Calculated properties

Q: What does hybrid DFT (HSE06) give for Fe2Zn2OTe3 (C222) (remark: doubtful: it relaxed to a cell whose proportions differ from the given one's by over 8%)?
A: The calculated energy gap is 1.61 eV.

Q: What does hybrid DFT (HSE06) give for the Hf-Pt-Zn compound HfPtZn (P21/m)?
A: The calculated energy gap is 0.00 eV.

Q: What does hybrid DFT (HSE06) give for Ge4S5Te3 (P3m1)?
A: The calculated energy gap is 0.00 eV.

Q: What does GW (G0W0@HSE06) give for LiGaSe2 (lithium gallium selenide) (P-4m2)?
A: The calculated energy gap is 3.14 eV.
When LiGaSe2 (Pna21) is measured, the band gap is 3.13 eV (295 K, optical transmittance).

Q: What does HISS give for TaMo2Si6 (C222)?
A: The calculated energy gap is 0.00 eV.

Q: What does rVV10 give for Ti2SSeTe2 (R3m)?
A: The calculated energy gap is 0.16 eV.

Q: What does DFT (r2SCAN) give for SrFeCoSi2 (strontium iron cobalt silicide) (I-4m2) (+0.75% biaxial strain parallel to (001))?
A: The calculated energy gap is 0.00 eV.

Q: What does CAM-B3LYP+SOC give for In2Ti2O7 (indium titanium oxide) (C2/m) (-1% biaxial strain parallel to (001))?
A: The calculated energy gap is 8.01 eV.

Task: estimate the r2SCAN0 result for Ga3NAs2 (I-4m2) (+1% biaxial strain parallel to (001)).
Answer: calculated energy gap 1.16 eV

Task: estimate the hybrid DFT (HSE06) result for Lu4N2Te2Se (C2/m).
Answer: calculated energy gap 1.58 eV

Task: estimate the hybrid DFT (HSE06) result for WV2C2Si (P63/mmc) (same cell size and shape as WTi2C2Si).
Answer: calculated energy gap 0.00 eV

Task: estimate the revM11 result for orthorhombic V2O5 (Pmmn).
Answer: calculated energy gap 9.23 eV
In the lab, V2O5 (Pmmn) shows an optical gap of 2.35 eV (layered bulk V2O5, optical measurement from earlier literature).

Task: estimate the vdW-DF2 result for Cs2V2Br5Cl (Amm2) (remark: not the ground state).
Answer: calculated energy gap 0.82 eV

Q: What does r2SCAN+D3(BJ)-ATM give for Sn3TeSe8 (R-3m) (+0.75% shear strain between [11-20] and [0001]) (remark: doubtful: the gap is so narrow that the bands may be crossed or inverted)?
A: The calculated energy gap is 0.05 eV.

Task: estimate the PBEsol+DMFT result for MnW5Si2 (manganese tungsten silicide) (P-4m2).
Answer: calculated energy gap 0.00 eV

Q: What does DFT-PBEsol give for the Mo-Pt compound MoPt2 (Immm) (+0.8% biaxial strain parallel to (100))?
A: The calculated energy gap is 0.00 eV.